Within r2SCAN+D3(BJ), RuRbKS2Cl4 in I-4m2, tetragonal is found to have a V/N of 24.9 Å³/atom.

the Sr-Ni-Zn compound SrNiZn2 in R3m, rhombohedral was studied in PET-OMat-S (machine-learned potential), where its V/N equals 21.5 Å³/atom.

half-Heusler CuMgSb was studied in HSE06 hybrid DFT, where its V/N equals 19.9 Å³/atom. When it is measured, the volume is 19.55 Å³/atom (diffraction).

Within HSE06 hybrid DFT, the Y-Ti-Ru compound YTi2Ru3 in P4/mmm, tetragonal is found to have a V/N of 15.8 Å³/atom.